When ZnGePAs [R3m, no. 160] (+2% biaxial strain in the (0001) plane) is calculated with vdW-DF-cx, the calculated bandgap energy is 0.00 eV. When RbLiF2 [C2/c, no. 15] (+2% uniaxial strain along [100]) is calculated with DFT (PBEsol), the calculated bandgap energy is 6.32 eV. When a two-dimensional structure of SnPtS2Se2 is calculated with GLLB-SC, the calculated bandgap energy is 1.56 eV. We ran GW (G₀W₀@PBE) on magnesium germanium nitride [R3m, no. 160] and found that its calculated bandgap energy is 1.34 eV. Experimentally, MgGeN2 (Pna21) has a band gap of 4.28 eV (film, optical transmittance). When Hg2SeTe [R3m, no. 160] (+2% uniaxial strain along [0001]) is calculated with HSE06 hybrid DFT, the calculated bandgap energy is 0.00 eV. When ZrSiS4 [R-3m, no. 166] is calculated with DFT (PBE), the calculated bandgap energy is 0.00 eV. We ran HSE03 on In3SbSe3Te3 [Pm, no. 6] and found that its calculated bandgap energy is 0.00 eV. When RuCo5 [Amm2, no. 38] (+3% biaxial strain in the (100) plane) is calculated with DFT (PBEsol), the calculated bandgap energy is 0.00 eV.